Computed values

With r²SCAN, we obtain for Ba2La2ZnW2O12 [R-3, no. 148] an enthalpy of formation of -2.98 eV per atom.
Calculations on LiBeH3 [P-1, no. 2] with r²SCAN yield a mean atomic volume of 10.0 Å³ per atom. In the lab, LiBeH3 (Pnma) shows a volume of 6.30 Å³/atom (diffraction).
Calculations on Na2BeB2O5 [C2/c, no. 15] with r²SCAN+rVV10 yield a rigidity modulus of 35 GPa and a modulus of elasticity of 91 GPa.
With r²SCAN, we obtain for Fe3PdAs4 [P21/m, no. 11] an enthalpy of formation of -0.13 eV per atom.
Calculations on CsScBr3 [P63/mmc, no. 194] with r²SCAN+rVV10 yield a maximum local magnetic moment of 0.35 Bohr magnetons, a μ_0M of 0.00 T, a magnitude of the spin polarisation P at the Fermi energy of 0.0 % and an energy of the lowest non-ferromagnetic order relative to the ferromagnetic state of -6 meV per magnetic atom.
Calculations on RbLi2NbS4 [I-42m, no. 121] with r²SCAN yield a mean atomic volume of 24.9 Å³ per atom.
Calculations on Mg3NiO4 [Pm-3m, no. 221] with r²SCAN+rVV10 yield an enthalpy of formation of -2.59 eV per atom.
Calculations on MnVF7 [C2/m, no. 12] with a test of r²SCAN+U's magnetic order (no splitting calculated) yield a mean altermagnetic spin-splitting energy calculated with the HSE06 hybrid functional of 0.000 eV.
With r²SCAN, we obtain for tetragonal BiOBr [P4/nmm] a mean atomic volume of 21.9 Å³ per atom. In the lab, BiOBr (P4/nmm) shows a volume of 20.64 Å³/atom (diffraction).
With r²SCAN, we obtain for Ta5Ni4As4 [I4/m, no. 87] an enthalpy of formation of -0.46 eV per atom.
With r²SCAN+U, we obtain for MgAlCrO4 spinel [Imma, no. 74] an enthalpy of formation of -2.98 eV per atom.
Calculations on bismuth tantalate [Cmc21, no. 36] with r²SCAN yield a calculated smallest direct band-gap energy E_g,dir of 3.58 eV. In the lab, BiTaO4 (P-1) shows a band gap of 2.77 eV (powder, UV-visible diffuse reflectance).
With PBE, we obtain for Li4BaTe3 [R-3m, no. 166] a mean atomic volume of 28.4 Å³ per atom.
Calculations on α-alumina with DD-r²SCANH yield a calculated band gap of 10.23 eV. In the lab, it shows a band gap of 8.7 eV (α, single crystal).
Calculations on CuBe2GaTe4 [I-42m, no. 121] with HSE06 yield a calculated smallest direct band-gap energy E_g,dir of 2.34 eV.
Calculations on SiF3 [C2/m] with HSE06 yield a calculated band gap of 8.03 eV.
Calculations on lithium iron arsenide [Pnma, no. 62] (transition: Néel) with PBE linear response yield a Weiss temperature from linear-response exchange parameters of -373 K.
With r²SCAN, we obtain for Sc2Co2Ga [Immm] an enthalpy of formation of -0.40 eV per atom.
Calculations on Ce3MnBi5 [P63/mcm, no. 193] with PBE yield a maximum local magnetic moment of 3.85 Bohr magnetons, a μ_0M of 0.28 T, a magnitude of the spin polarisation P at the Fermi energy of 83 % and an energy of the lowest non-ferromagnetic order relative to the ferromagnetic state of 13 meV per magnetic atom.
With r²SCAN+rVV10, we obtain for Cs2SnGeBr6 [R3m] an enthalpy of formation of -1.29 eV per atom.
With r²SCAN+rVV10, we obtain for V2O(PO4) [I41/amd] a transport spin polarization for the optimal current direction of 0.0 %, a largest altermagnetic band splitting of 0.00 eV, a mean altermagnetic band splitting of 0.000 eV and an E(lowest non-altermagnetic order) − E(lowest altermagnetic order) of -4.3 meV per magnetic atom.
With PBEsol+DMFT at 600 K, paramagnetic, we obtain for V2SiO4 [Fd-3m] (double counting: following, kelvin: 600) a band gap of the paramagnetic state from DMFT of 2.1 eV, a largest long-lived local moment along one axis in paramagnetic DMFT of 2.9 Bohr magnetons and a maximum DMFT instantaneous local moment √⟨m_z²⟩ of 2.95 Bohr magnetons.
Calculations on Zn2(BO3)(OH) [P21, no. 4] with r²SCAN yield a calculated band gap of 3.58 eV. When it is measured, the band gap is 5.33 eV (powder, 295 K, diffuse reflectance).
Calculations on Mg2CdSb2 [P-4m2, no. 115] with r²SCAN yield an enthalpy of formation of -0.38 eV per atom.